First-principles data

nickeline (nickel arsenide) was studied in CHGNet 0.3.0 (machine-learned potential), where its volume per atom equals 14.4 A^3/atom. Experimentally, it has a volume of 14.07 Å³/atom (diffraction).

Within PBEsol, orthorhombic Mo3Ta3W2 (Immm) (uniaxial strain ε = +0.8% along [010]) is found to have a volume per atom of 16.2 A^3/atom.

Within PBEsol, tetragonal Ag2GeHgS4 (I-42m) (remark: without LO-TO splitting) is found to have a top zone-centre optical mode of 369 cm⁻¹.

orthorhombic GeO8SiSn2 (Pmma) was studied in HSE06+BSE, where its BSE refractive index at 589 nm equals 1.960.

orthorhombic AsF6IrO2 (Cmmm) was studied in MS1, where its largest local magnetic moment (spin contribution) equals 1.267 μ_B.

Within PBEsol, cubic CoNiPtTa (F-43m) is found to have a DOS near E_F (about ±0.2 eV) of 0.632 states/eV per atom and a mean Fermi velocity ⟨v_F⟩ of 3.073 10⁵ m/s.

trigonal thallium nitrite (P3_121) was studied in r²SCAN (remark: doubtful), where its reciprocal of the direction-averaged inverse hole effective mass equals 1.566 mₑ.

Within MACE-MPA-0 (machine-learned potential), Pd2CoNiGe2 (P-4m2) is found to have a bulk modulus K of 155 GPa.